First-principles data

WC predicts that B1 Ga1 P2 in P3m1 (under biaxial strain of +1% in the (0001) plane) has a calculated smallest direct gap of 0.897 eV.

As measured, Ga2 S3 (α, monoclinic, Cc) has an optical gap of 3.44 eV. PBE0 predicts that Ga2 S3 in P-3m1 has a calculated smallest direct gap of 2.176 eV.

HSE06@PBE predicts that ordered W0.5Mo0.5O3 in Cmm2 (-3% uniaxial deformation along [001]) has a calculated smallest direct gap of 3.172 eV.

PBEsol gives Na3 O3 Sb1 in I-43m (P = 6 GPa) a calculated smallest direct gap of 3.078 eV.

HSE06@PBE gives ordered Ge0.25Si0.75O2 in C2/m (under biaxial strain of +1.5% in the (100) plane) a calculated smallest direct gap of 5.610 eV.

As measured, AlN (F-43m) has a smallest direct gap of 5.93 eV (film, spectroscopic ellipsometry). GW (G0W0 from PBE) gives rock salt AlN (applied [001]–[110] shear of +2.4%) a calculated smallest direct gap of 6.963 eV.

HSE06@PBE gives a sheet of AgP2BiSe6 (-3% biaxial strain in its plane) a calculated smallest direct gap of 2.570 eV.

PBE+D2 predicts that an ultrathin sheet of Ge1 Sb2 Se4 (remark: doubtful: the gap is so narrow that the bands may be crossed or inverted) has a calculated smallest direct gap of 0.392 eV.

In the lab, CuGaO2 (Pna21) shows a band gap of 1.47 eV (powder, diffuse reflectance absorption edge). GW (G0W0 from PBEsol) gives 2H-CuGaO2 in P63/mmc a calculated smallest direct gap of 2.966 eV.

HSE03 gives B1 O6 V1 Zn2 in R3 a calculated smallest direct gap of 3.913 eV.

GW (G0W0 from PBE) predicts that Cl3 K2 Na1 in P-3m1 (under biaxial strain of +1.2% in the (0001) plane) has a calculated smallest direct gap of 7.785 eV.

HSE06@PBE predicts that ordered WS1.25Se0.75 in Cm (Cm site ordering, fraction of unlike pairs = 25%) has a calculated smallest direct gap of 1.925 eV.

In experiments on GaP0.5As0.5 (alloy, F-43m), the smallest direct gap is 2.04 eV (polycrystal, 1e+17 carriers per cm³, 300 K, electroreflectance). HSE03 gives ordered GaP0.5As0.5 in P3m1 a calculated smallest direct gap of 1.342 eV.

PBE+D3(BJ) predicts that ordered MoSe1.25Te0.75 in Pm (under biaxial strain of -1% in the (001) plane) has a calculated smallest direct gap of 0.819 eV.

Experimentally, Ba1 O6 Sr1 Ti2 (alloy, Pm-3m) has a smallest direct gap of 3.96 eV (film, optical transmittance). r2SCAN predicts that Ba1 O6 Sr1 Ti2 in Cm (applied [100]–[010] shear of +4.5%) has a calculated smallest direct gap of 2.799 eV.

PBEsol gives NaC in I41/acd a calculated smallest direct gap of 3.407 eV.

rSCAN predicts that Cl2 Cs2 F4 Si1 in I4/mmm (+1% biaxial strain parallel to (110), zero out-of-plane strain) has a calculated smallest direct gap of 6.045 eV.

HSE06 predicts that ordered Sc0.5In0.5N in P4/mmm has a calculated smallest direct gap of 1.835 eV.

Measurements on unstrained KTaO3 (Pm-3m) find a smallest direct gap of 4.15 eV (295 K, spectroscopic ellipsometry). PBE0@PBE predicts that KTaO3 in Pm-3m (-0.8% biaxial strain in the (001) plane) has a calculated smallest direct gap of 5.212 eV.

HSE06 gives ZrPt3S4Se4 in P2/m a calculated smallest direct gap of 1.126 eV.

As measured, LaTaN2O (alloy, Imma) has a band gap of 2.0 eV (optical measurement). GW (G0W0 from PBEsol) gives LaTaN2O in Fmmm a calculated smallest direct gap of 1.422 eV.

Experiment gives unstrained InN (P63mc) a band gap of 0.67 eV. PBE gives B1 InN (under biaxial strain of -0.75% in the (001) plane) (remark: doubtful: the gap is so narrow that the bands may be crossed or inverted) a calculated smallest direct gap of 0.888 eV.

LDA predicts that an ultrathin sheet of Pb4 S1 Se1 Te2 has a calculated smallest direct gap of 0.420 eV.

revPBE gives Ga3 N8 V3 in P-6 (remark: doubtful: the gap is so narrow that the bands may be crossed or inverted) a calculated smallest direct gap of 0.615 eV.